Simulation summary

| Formula | Space group | System | Theory | Result | experiment |
|---|---|---|---|---|---|
| Li5Mg2N3 | R3m | - | HSE06 | calculated band gap Eg 2.09 eV | - |
| hexagonal NaBaBi | P-62m | - | HSE06 | calculated direct gap Eg^dir 0.90 eV | - |
| LaCl | P63/mmc | - | r2SCAN | intrinsic resistivity at 300 K 19.6 μΩ·cm | - |
| beta-vanadium pentoxide | - | - | r2SCAN | volumetric mass density 3.71 g/cm³; energy relative to the most stable decomposition products 27 meV per atom; E_coh 5.81 eV per atom | V2O5 (Pmmn): cohesive energy 5.56 eV per atom; V2O5 (rhombic, Pmmn): density 3.357 g/cm³ (291 K) |
| Li2TlSn | Fm-3m | - | r2SCAN | calculated band gap Eg 0.00 eV | - |
| orthorhombic MgTa2S4 | Imm2 | - | GW (G0W0@r2SCAN) | calculated band gap Eg 0.61 eV | - |
| ScGa2O3(BO3) | P21/m | - | PBEsol | calculated band gap Eg 3.44 eV | - |
| tetragonal BaPb2IF5 | P4/nmm | - | r2SCAN | volumetric mass density 7.02 g/cm³; energy relative to the most stable decomposition products -34 meV per atom; E_coh 4.32 eV per atom | - |
| tetragonal Zr2Ag | I4/mmm | - | r2SCAN | intrinsic resistivity at 300 K 26.6 μΩ·cm | - |
| LuInGa2O6 | P-1 | - | r2SCAN | mh* along the heaviest direction 14.91 m0; energy separation to the next band at the valence band maximum 0.11 eV; minimum energy separation to the next conduction band for states near the CBM 3.06 eV; minimum VB1–VB2 splitting over states near the VBM 0.04 eV | - |
| tetragonal CuIn4 | P4/mmm | - | r2SCAN+rVV10 | volumetric mass density 7.46 g/cm³; E_coh 2.94 eV per atom; electronic DOS g(EF) 0.33 per eV per atom | - |
| tetragonal Pt2CuIn | I4/mmm | - | r2SCAN | electrical resistivity due to phonon scattering at 300 K in the direction of highest conductivity, calculated with r²SCAN 2.70 μΩ·cm; ρ_max/ρ_min over crystal directions in r2SCAN 1.67; r2SCAN electron-phonon resistivity at 77 K in the Ziman approximation 0.73 μΩ·cm; phonon-limited temperature coefficient of resistivity α (r2SCAN, 300 K) 0.347 % per K; Drude relaxation time at 300 K 26.5 fs; plasma energy ħω_p (r2SCAN) 7.08 eV | - |
| orthorhombic yttrium indium oxide | - | - | r2SCAN | volume 12.9 A^3/atom | YInO3 (P63cm): volume 13.86 Å³/atom (diffraction) |
| half-Heusler MgNiBi | - | - | r2SCAN | electrical resistivity due to phonon scattering at 300 K in the direction of highest conductivity, calculated with r²SCAN 10.03 μΩ·cm | - |
| hexagonal CsHgSb | P63/mmc | - | HSE06 with spin-orbit coupling | Eg (HSE06+SOC) 0.36 eV; HSE06 topologically non-trivial gap 0.36 eV | - |
| NaSnAsTe | Pca21 | - | r2SCAN | volume 32.6 A^3/atom | - |
| tetragonal KNa2Ag2Cl5 | I4/mmm | - | r2SCAN | volumetric mass density 3.40 g/cm³; E_coh 3.03 eV per atom | - |
| rhombohedral RbAsF6 (rubidium hexafluoroarsenate) | R-3 | - | r2SCAN+rVV10 | volume 14.3 A^3/atom | - |
| LiRhPtGe | F-43m | - | r2SCAN | volumetric mass density 12.00 g/cm³; energy relative to the most stable decomposition products 8 meV per atom; E_coh 4.79 eV per atom; electronic DOS g(EF) 0.46 per eV per atom | - |
| hexagonal ReZn | P-6m2 | - | PBEsol | volumetric mass density 14.67 g/cm³; electronic DOS g(EF) 0.62 per eV per atom | - |
| InThTe | P4/nmm | - | PBEsol | intrinsic resistivity at 300 K 20.1 μΩ·cm | - |
| orthorhombic ZrGeTe4 | Cmc21 | - | r2SCAN+D4 | electron density-of-states effective mass 0.70 m0; minimum energy separation to the next conduction band for states near the CBM 0.00 eV; minimum directional electron effective mass 0.34 m0; m*e along the heaviest axis 0.55 m0; energy of the next band above the CBM at the same k-point, relative to the CBM 0.00 eV; hole density-of-states effective mass 0.53 m0 | - |
| C14 LuTc2 | - | - | r2SCAN | ΔEf -0.28 eV per atom | - |
| orthorhombic Dy3Hg2CdSn2 | Cmcm | - | r2SCAN | volumetric mass density 10.38 g/cm³; energy relative to the most stable decomposition products 29 meV per atom; electronic DOS g(EF) 0.51 per eV per atom | - |
| rhombohedral Y2MgCBr4 | R-3m | temperature: 300 | r2SCAN+rVV10 | lattice thermal conductivity along the most conductive direction at 300 K (dispersion-corrected r2SCAN) 7.5 W m⁻¹ K⁻¹; average lattice thermal conductivity κL at 300 K without isotope scattering (Boltzmann transport equation, r2SCAN) 5.21 W m⁻¹ K⁻¹; 4ph scattering rate Γ_4ph normalised by the total rate for heat-carrying modes at 300 K (BTE with r2SCAN force constants) 7 %; cutoff MFP giving half of the total lattice thermal conductivity at 300 K by the BTE with the r2SCAN meta-GGA 20.0 nm | - |
| wurtzite-derived Mg2SbN3 | - | - | HSE06 | calculated band gap Eg 2.77 eV | - |
| orthorhombic LiSc2O3 | Immm | - | r2SCAN, for the best-conducting or the mean polarisation | photon energy at which the interband ε2 reaches 1 for the best-conducting or the mean polarization 5.85 eV; lowest plasmon energy for the most conductive or the average polarisation 2.58 eV | - |
| cubic Pd2AgSn | Fm-3m | - | r2SCAN, from the optical spectrum | Drude plasma energy ħω_p 7.66 eV | - |
| tetragonal ZrNbGa6 | P4/mmm | - | PBEsol | volume 16.1 A^3/atom | - |
| KGeSb | P63mc | - | r2SCAN+rVV10 | mh* along the heaviest direction 1.37 m0; energy separation to the next band at the valence band maximum 0.67 eV; minimum energy separation to the next conduction band for states near the CBM 0.46 eV; minimum VB1–VB2 splitting over states near the VBM 0.52 eV; average effective mass of the heavier carrier 0.34 m0; contrast between electron and hole directions 24.6 | - |
| 1T-TaTe2 | P-3m1 | - | r2SCAN+rVV10 | spin polarization of the current (negative for minority spin) 0.0 %; vF (rms) 5.33 10⁵ m/s; smallest principal plasma frequency 2.50 eV; resistivity–MFP product 16.6 10⁻¹⁶ Ω m²; resistivity–mean free path product along the most favorable axis 13.0 10⁻¹⁶ Ω m²; ρ0λ along the worst transport axis 36.0 10⁻¹⁶ Ω m² | - |
| monoclinic KVWO6 | Cc | - | PBEsol | volume 14.6 A^3/atom | - |